ordered Sn1.5Ge0.5C [No. 156]; PBEsol; density of states within about 0.4 eV of the Fermi level 0.185 states/eV per atom
MnGeSSe [Pm]; LDA (remark: doubtful); volume 18.6 Å³/atom
Li4AgInSn2 [R-3m]; PBEsol; density 5.729 g/cm³; mean distance to the nearest neighbour 2.782 Å; lattice constant a 4.639 Å; lattice constant c 22.76 Å; mean distance from the Sn site to its 14 nearest neighbours 3.031 Å
In6TeSSe4, 2D sheet, uniaxial ΔL/L0 = +0.8% along the in-plane direction orthogonal to a shortest lattice vector; PET-MAD-S 1.6+D3(BJ) (machine-learned potential); energy relative to the unstrained cell 0.361 meV/atom; uniaxial stress, positive in tension 0.400 N/m
rock-salt vanadium nitride [No. 225]; AM05; volume 8.5 Å³/atom; vs observed: volume 8.77 Å³/atom (diffraction)
NbRu4MoC6 [No. 187]; PET-OMat-S (machine-learned potential); elastic constant C44 97.67 GPa
GaSbPAs [No. 160]; MACE-MPA-0 (machine-learned potential); lowest optical phonon at the zone centre (negative if imaginary) 22.00 cm⁻¹
zinc-blende Si0.5Ge0.5, (001)-plane biaxial strain: -2.25%, cell clamped out of plane; Tersoff (force field); lowest optical phonon at the zone centre (negative if imaginary) 465.9 cm⁻¹
CdCu3O4 [No. 6], (001)-plane biaxial strain: +3.6%, cell clamped out of plane; r²SCAN (remark: doubtful: it includes the strain energy of another functional's geometry); energy relative to the unstrained cell 19.39 meV/atom
HfPI [No. 156]; vdW-DF2; mean electron effective mass 1.50 m_e
ZrWMo [No. 74], (001)-plane biaxial strain: +1%, cell clamped out of plane; LDA (VWN); density of states within about 0.2 eV of the Fermi level 0.515 states/eV per atom
wurtzite GaN [P63mc]; r²SCAN; static dielectric constant 9.9; vs observed: static permittivity 9.3